formula & space group & case & functional & remark & result & measured \\
\hline
La4Zn4Al3In & Pm & [100] axis strained uniaxially by -0.75% & CHGNet 0.3.0 (machine-learned potential) & - & energy relative to the unstrained cell 0.075 meV/atom; uniaxial stress, positive in tension -0.134 GPa & - \\
Ti3CrSi4 & R-3m & - & r²SCAN & doubtful: it includes the strain energy of another functional's geometry & energy of formation -0.3 eV per atom & - \\
MnB4 & Immm & [001], [100] shear strain component = +3% & PBEsol+DMFT & - & largest lasting moment of a d shell in the paramagnet 0.458 μB; largest instantaneous moment of a d shell 1.800 μB; mass enhancement of the quasiparticles 2.016 & - \\
LiLuCl4 & I41/a & (100) in-plane biaxial strain of +1.2% & PBEsol & - & volume 21 Å³ per atom & - \\
FeCoNi6 & P4/mmm & - & LDA & - & density of states within about 0.2 eV of the Fermi level 1.348 states/eV per atom; spin polarisation near the Fermi level -76.05 %; shear modulus (Hill average) 117.2 GPa; Young's modulus (Hill average) 304.8 GPa; elastic constant C11 444.5 GPa; elastic constant C12 116.5 GPa & - \\
Zr4N5 & I4/m & (001) in-plane biaxial strain of -0.8% & r²SCAN & - & lattice constant a 7.205 Å; lattice constant c 4.487 Å; density 6.201 g/cm³; mean distance to the nearest neighbour 2.188 Å; shortest distance from N to its first shell of neighbours 2.184 Å; longest distance from N to its first shell of neighbours 2.366 Å & - \\
Zr8In4Cd3Ga & I4/mmm & -1.5% uniaxial strain along [001] & PBEsol & - & density of states within about 0.4 eV of the Fermi level 0.724 states/eV per atom; energy relative to the unstrained cell 1.290 meV/atom; uniaxial stress, positive in tension -1.254 GPa & - \\
Zr3TaSe8 & P2/m & - & HSE06 & - & density of states within about 0.4 eV of the Fermi level 0.231 states/eV per atom & - \\
CdGeCl4 & C2/m & - & LDA & - & calculated band gap 2.7 eV & - \\
HfPd5Al4 & P4/mmm & - & r²SCAN+SOC & - & density of states within about 0.2 eV of the Fermi level 0.483 states/eV per atom & - \\
Sc2NbSbO8 & Cmmm & on the lattice of Sc2BiSbO8 & HSE06 & - & calculated smallest direct gap 2.861 eV & - \\
Mg2CdZnTe4 & Cm & - & TPSSh & - & calculated smallest direct gap 2.202 eV & - \\
Ca2GaSe4 & P21/c & at the lattice parameters of Ba2GaSe4 & DD-r²SCANH & - & calculated smallest direct gap 2.815 eV & - \\
Sc4As2SbSe & P2/m & (001) in-plane biaxial strain of +1.2% & PBEsol & - & density of states within about 0.2 eV of the Fermi level 0.294 states/eV per atom; energy relative to the unstrained cell 2.590 meV/atom; mean in-plane stress, positive in tension 1.706 GPa & - \\
Cu3AsS4 & P-43m & -2.4% biaxial strain in the (001) plane & MACE-MPA-0 (machine-learned potential) & - & volume 18 Å³ per atom & unstrained Cu3AsS4 (Pmn21): volume 18.37 Å³/atom (diffraction) \\
Fe14AlSn & Cmmm & +2% biaxial strain in the (010) plane & PBEsol & - & calculated band gap 0.0 eV & - \\
CuGaSe2 & Ibam & - & rev-vdW-DF2 & - & hole mass (harmonic mean over directions) 0.317 m_e & CuGaSe2 (I-42d): hole mass 1.2 m_e \\
H4SnNCl3 & R3 & - & r²SCAN+rVV10 & - & shear modulus (Hill average) 3.41 GPa; Young's modulus (Hill average) 9.47 GPa; elastic constant C11 21.18 GPa; elastic constant C12 17.70 GPa; elastic constant C13 10.88 GPa & - \\
B3AlN2As2 & Pm & - & LDA & doubtful: it includes the strain energy of another functional's geometry & energy of formation -0.5 eV per atom & - \\
Nb4Ru2CoCu & Amm2 & - & r²SCAN & - & density 9.488 g/cm³; mean distance to the nearest neighbour 2.635 Å; lattice constant a 3.053 Å; lattice constant b 5.958 Å; lattice constant c 13.40 Å; mean distance from the Nb site to its 14 nearest neighbours 2.893 Å & - \\
Au2NiSn & R3m & - & PBEsol & - & lowest optical phonon at the zone centre (negative if imaginary) 90.71 cm⁻¹ & - \\
AgCuHgGeS4 & Ama2 & at the lattice parameters of AgCuHgGeSe4 & N12 & doubtful: a control may not isolate what it is meant to, or may not be quite as described & density of states within about 0.4 eV of the Fermi level 0.423 states/eV per atom & - \\
Hg2Zn3Te5 & I-4m2 & +3% biaxial strain in the (001) plane & r²SCAN & - & energy relative to the unstrained cell 8.531 meV/atom; mean in-plane stress, positive in tension 1.440 GPa & - \\
ordered GaTe0.5Se0.5 & P-6m2 & - & BLYP+D3(BJ) & doubtful: it relaxed to a cell whose proportions differ from the given one's by over 8% & elastic constant C44 17.03 GPa; Poisson's ratio (Hill average) 0.252 & - \\